{"formula": "trigonal As2 Cl2 Sb1 Ta1", "sg": "P3m1", "xc": "DFT (LDA)", "density of states within about 0.2 eV of the Fermi energy [states/eV per atom]": 0.766}
{"formula": "monoclinic ordered Sn0.5Si0.5O2", "sg": "C2", "case": "+2% biaxial strain in the (010) plane", "xc": "DFT (LDA)", "longest Sn–neighbour distance in the first coordination sphere [Å]": 1.932, "lattice strain perpendicular to the (010) planes [%]": -1.306}
{"formula": "monoclinic ordered W0.5Mo0.5Te2", "sg": "C2/m", "case": "+0.75% uniaxial strain along [010]", "xc": "rev-vdW-DF2", "strain energy Es [meV per atom]": 0.500, "uniaxial stress (+ tensile, − compressive) [GPa]": 0.878}
{"formula": "rhombohedral Lu1 S2 Ta1", "sg": "R-3m", "xc": "DFT-PBE", "remark": "doubtful", "enthalpy of formation [eV/atom]": -1.0}
{"formula": "ZrTiO4", "sg": "P21/m", "xc": "SCAN", "calculated energy gap [eV]": 3.5, "experiment": "ZrTiO4 (alloy, Pbcn): band gap 3.65 eV (diffuse reflectance at room temperature)"}
{"formula": "hexagonal tungstia", "sg": "P6/mmm", "xc": "DFT-r2SCAN", "remark": "doubtful", "a-axis length [Å]": 7.404, "shortest W–X distance (X any atom) [Å]": 1.904, "experiment": "a = 7.298, c = 3.899 Å (powder, diffraction)"}
{"formula": "willemite-II Si3N4", "sg": "I-43d", "xc": "DFT-PBE", "ρ [g cm⁻³]": 3.411, "mean nearest-neighbor separation [Å]": 1.756, "a-axis length [Å]": 6.489, "shortest Si–X distance (X any atom) [Å]": 1.756, "experiment": "Si3N4 (β, P63/m): density 3200 kg/m³"}
{"formula": "rhombohedral Fe3 Na3 Ni1 O8", "sg": "R-3m", "case": "+0.8% biaxial strain in the (0001) plane", "xc": "DFT-PBEsol", "remark": "doubtful", "density of states within about 0.4 eV of the Fermi energy [states/eV per atom]": 0.557, "spin polarization around the Fermi energy [%]": -94.16, "maximum atom-resolved spin moment [Bohr magnetons]": 1.191, "strain energy Es [meV per atom]": 1.243, "direction-averaged in-plane stress σip (positive for tension) [GPa]": 2.471}
{"formula": "CoAl", "sg": "R-3m", "case": "+2% biaxial strain in the (0001) plane", "xc": "MACE-MPA-0 (machine-learned potential)", "strain energy Es [meV per atom]": 8.147, "direction-averaged in-plane stress σip (positive for tension) [GPa]": 5.048}
{"formula": "trigonal ordered AlP0.25As0.5Sb0.25", "sg": "P3m1", "xc": "GFN1-xTB (tight binding)", "V/N [Å3/atom]": 22}
{"formula": "hexagonal Al1 C4 Si1 Ti6", "sg": "P-6m2", "xc": "DFT-PBEsol", "a-axis length [Å]": 3.049, "lattice parameter c [Å]": 18.02, "ρ [g cm⁻³]": 4.468, "mean nearest-neighbor separation [Å]": 2.202, "shortest Al–neighbor distance in the first coordination shell [Å]": 2.869, "longest Al–neighbour distance in the first coordination sphere [Å]": 3.049, "experiment": "Ti3Si0.5Al0.5C2 (alloy, P63/mmc): density 4.35 g/cm³ (polycrystal, 298 K)"}
{"formula": "monoclinic Pb1 Si5", "sg": "C2/m", "xc": "DFT-PBEsol", "V/N [Å3/atom]": 23}
{"formula": "cubic C1 Rh3 Y1", "sg": "Pm-3m", "xc": "DFT-PBEsol", "V/N [Å3/atom]": 14}
{"formula": "tetragonal Fe1 Ru1 Si2", "sg": "P4/mmm", "case": "at 6 GPa", "xc": "DFT-PBE", "V/N [Å3/atom]": 11}
{"formula": "GeSiO4", "sg": "Cmmm", "case": "+1.6% biaxial strain in the (001) plane, other dimensions held", "xc": "GW (G0W0@PBE)", "calculated energy gap [eV]": 4.6}
{"formula": "tetragonal Be1 O2 Zn1", "sg": "I-42d", "xc": "DFT-PBE", "εs": 9}
{"formula": "orthorhombic Re1 S4 Sn1", "sg": "Imma", "xc": "DFT-PBE", "density of states within about 0.4 eV of the Fermi energy [states/eV per atom]": 0.577, "spin polarization around the Fermi energy [%]": 1.90, "maximum atom-resolved spin moment [Bohr magnetons]": 0.189}
{"formula": "orthorhombic Ge1 Pd1 Pt1 Si1", "sg": "Pmn2_1", "xc": "PET-OMat-S (machine-learned potential)", "remark": "without LO-TO splitting", "highest phonon wavenumber at q = 0 (without LO–TO splitting) [1/cm]": 354}
{"formula": "B2 AlRu", "xc": "LDA (VWN)", "density of states within about 0.2 eV of the Fermi energy [states/eV per atom]": 0.793, "average Fermi velocity [10⁵ m/s]": 5.579}
{"formula": "orthorhombic Al5 Ta1 Ti2", "sg": "Pmm2", "xc": "DFT-PBEsol", "ρ [g cm⁻³]": 5.426, "mean nearest-neighbor separation [Å]": 2.736, "a-axis length [Å]": 3.883, "length of lattice vector b [Å]": 4.009, "lattice parameter c [Å]": 8.092, "mean distance between the tantalum site and the 12 closest atoms [Å]": 2.822}
{"formula": "tetragonal ordered Sc0.5In0.5N", "sg": "P4/mmm", "xc": "DFT-PBE", "calculated energy gap [eV]": 0.4}
{"formula": "In3GaN2As2", "sg": "R3m", "xc": "DFT-PBE", "V/N [Å3/atom]": 21}
{"formula": "tetradymite-type Sb2SeTe2", "case": "-1.6% biaxial strain in the (0001) plane", "xc": "vdW-DF-C09", "strain energy Es [meV per atom]": 3.864, "direction-averaged in-plane stress σip (positive for tension) [GPa]": -1.298}
{"formula": "ZrTiN2", "sg": "P4/mmm", "case": "-1% biaxial strain in the (110) plane", "xc": "DFT-PBE", "V/N [Å3/atom]": 11}